cubic BZO by LAK → shear modulus (isotropic average) 98.2 GPa, orientation-averaged Young's modulus 244 GPa, Poisson coefficient ν in the isotropic approximation 0.244, elastic stiffness coefficient c11 304 GPa, elastic stiffness coefficient c12 86.7 GPa, elastic stiffness coefficient c13 86.7 GPa [observed: shear modulus 103 GPa, Young's modulus 243 GPa, Poisson's ratio 0.237 (polycrystal, 96% dense, 298 K)]
chalcostibite CuSbS2 [Pnma] by vdW-DF2 → lattice constant a 6.363 Å, b lattice parameter 3.971 Å, c-axis lattice parameter 15.392 Å [observed: a = 6.018, b = 3.796, c = 14.495 Å (diffraction, on the paper's own axes)]
cadmium(II) chloride [R-3m, No. 166] by PBE0 (remark: the highest polar mode's) → TO phonon frequency at Γ 208 cm⁻¹
ThO2 [Fm-3m] by revTPSS → shear modulus (isotropic average) 93.0 GPa, orientation-averaged Young's modulus 241 GPa, Poisson coefficient ν in the isotropic approximation 0.295, elastic stiffness coefficient c11 362 GPa, elastic stiffness coefficient c12 113 GPa, elastic stiffness coefficient c13 113 GPa [observed: shear modulus 95 GPa (typical, dense ceramic), Young's modulus 241 GPa (ceramic, typical value), Poisson's ratio 0.275 (ceramic, density 9.722 g/cm3), C11 367 GPa (fluorite, single crystal, 300 K, ultrasonic pulse-echo), C12 111.6 GPa (fluorite, single crystal, 300 K, time-domain Brillouin scattering)]
monoclinic MnCuO2 by HSE06 → shear modulus (isotropic average) 45.9 GPa, orientation-averaged Young's modulus 122 GPa, Poisson coefficient ν in the isotropic approximation 0.331, elastic stiffness coefficient c11 118 GPa, elastic stiffness coefficient c12 53.3 GPa, elastic stiffness coefficient c13 71.8 GPa
Ti3SiC2 [P63/mmc] by rev-vdW-DF2 → elastic stiffness coefficient c33 358 GPa, elastic stiffness coefficient c44 156 GPa, elastic stiffness coefficient c66 140 GPa
cuprous chromite [R-3m, No. 166] by revPBE → lattice constant a 3.004 Å, c-axis lattice parameter 17.390 Å [observed: a = 2.975, c = 17.102 Å (mcconnellite)]
TlAsS2 [P2_1/c, No. 14] by r2SCAN → heat of formation -0.34 eV/atom
orthorhombic LaGaO3 [Pnma] by LDA → static dielectric constant κ 26.0 [observed: static permittivity 25 (perovskite, 298 K)]
Heusler AlVMn2 [Fm-3m, No. 225] by vdW-DF-cx → mean atomic volume 11.9 Å^3/atom
gamma-cuprous bromide [F-43m, No. 216] by HSE06 (remark: without LO-TO splitting) → maximum zone-center phonon frequency (no LO-TO splitting) 126 cm⁻¹ [observed: highest zone-centre phonon 138 cm⁻¹ (single crystal, 80 K, Raman)]
C15 Fe2Gd [Fd-3m, No. 227] by rVV10 → lattice constant a 7.305 Å [observed: a = 7.367 Å (as prepared, not degassed, possible hydrogen contamination)]
CuCaP2O7 [P2_1/c, No. 14] by r²SCANh → calculated lowest direct bandgap 3.23 eV
potassium tetraborate [P-1, No. 2] by revTPSS → lattice constant a 6.530 Å, b lattice parameter 9.731 Å, c-axis lattice parameter 10.476 Å, lattice angle α 89.30 degrees, beta 77.40 degrees, γ 78.86 degrees
Tl2SeO4 [Pnma] by PBE (remark: it relaxed far from the starting structure) → calculated VBM–CBM gap 3.28 eV
KCN [Pmmn] by vdW-DF3-opt2 → heat of formation -0.34 eV/atom [observed: KCN (Fm-3m): formation enthalpy -113 kJ/mol (298 K)]
B1 rubidium iodide by revPBE+D3 → calculated VBM–CBM gap 4.14 eV [observed: band gap 6.1 eV (rocksalt)]
B2 RuZr [Pm-3m, No. 221] by RPBE → heat of formation -0.65 eV/atom [observed: formation enthalpy -137 kJ/mol (calorimetry)]
NaOsO3 [Pnma] by LAK → compression modulus 172 GPa [observed: bulk modulus 152 GPa (orthorhombic perovskite, synchrotron XRD compression to 41 GPa)]
antifluorite disodium oxide by optB88-vdW → calculated lowest direct bandgap 2.08 eV
MoB-type tungsten monoboride by HSE06 → lattice constant a 3.121 Å, c-axis lattice parameter 16.869 Å [observed: a = 3.13, c = 16.96 Å (Bg)]
vacancy-ordered double perovskite cesium hexaiodotellurate by HSE06+D3 → lattice constant a 11.491 Å [observed: a = 11.72 Å (cubic)]
K2Sn2S5 [C2/c] by rev-vdW-DF2 → mean atomic volume 26.4 Å^3/atom
α-cadmium arsenide [I4_1/acd, No. 142] by vdW-DF2 → heat of formation -0.09 eV/atom [observed: formation enthalpy -38.1 kJ/mol (tetragonal, 298 K)]
Ba2GdInTe5 (barium gadolinium indium telluride) [Cmc2_1, No. 36] by r²SCAN+D3 (remark: in its own antiferromagnetic order) → magnetic moment 0.00 μB per atom
zirconium trisulfide [P2_1/m, No. 11] by revPBE+D3 → lattice constant a 5.044 Å, b lattice parameter 3.588 Å, c-axis lattice parameter 8.716 Å, beta 97.14 degrees [observed: a = 5.134, b = 3.636, c = 9.003 Å (powder XRD, on the paper's own axes)]
γ'-molybdenum monocarbide by BLYP → compression modulus 300 GPa
NbS2Cl2 [C2/m, No. 12], on the r2SCAN+rVV10 structure by G0W0 from PBE → calculated VBM–CBM gap 2.62 eV [observed: band gap 1.89 eV (single crystal, 298 K, indirect, optical absorption)]
Mg10Si3O18H4 [Pnn2, No. 34] by SCAN → mean atomic volume 8.8 Å^3/atom [observed: volume 8.94 Å³/atom (diffraction)]
vacancy-ordered double perovskite Rb2TeBr6 [Fm-3m] by MS2 → mean atomic volume 35.7 Å^3/atom
ZnCr2O4 [Fd-3m] by rVV10 (remark: without LO-TO splitting) → maximum zone-center phonon frequency (no LO-TO splitting) 647 cm⁻¹ [observed: highest zone-centre phonon 688 cm⁻¹ (cubic spinel, single crystal, 300 K, Raman scattering)]
cattierite (cobalt disulfide) by optB88-vdW → spin contribution to the Co magnetic moment 0.91 μ_B [observed: ordered moment 0.9 μB (pyrite type, for Co, neutron diffraction and NMR)]